- Sb4Se3S3 (Pmn2_1, #31), ε_biax = -2.4% in the (010) plane: PBE0@PBE (remark: doubtful: the k-points may have missed a band edge, or a crossing of bands) computed VBM–CBM gap 1.88 eV [expt.: Sb4Se3S3 (alloy, Pnma): band gap 1.33 eV (nanostructure, optical absorption)]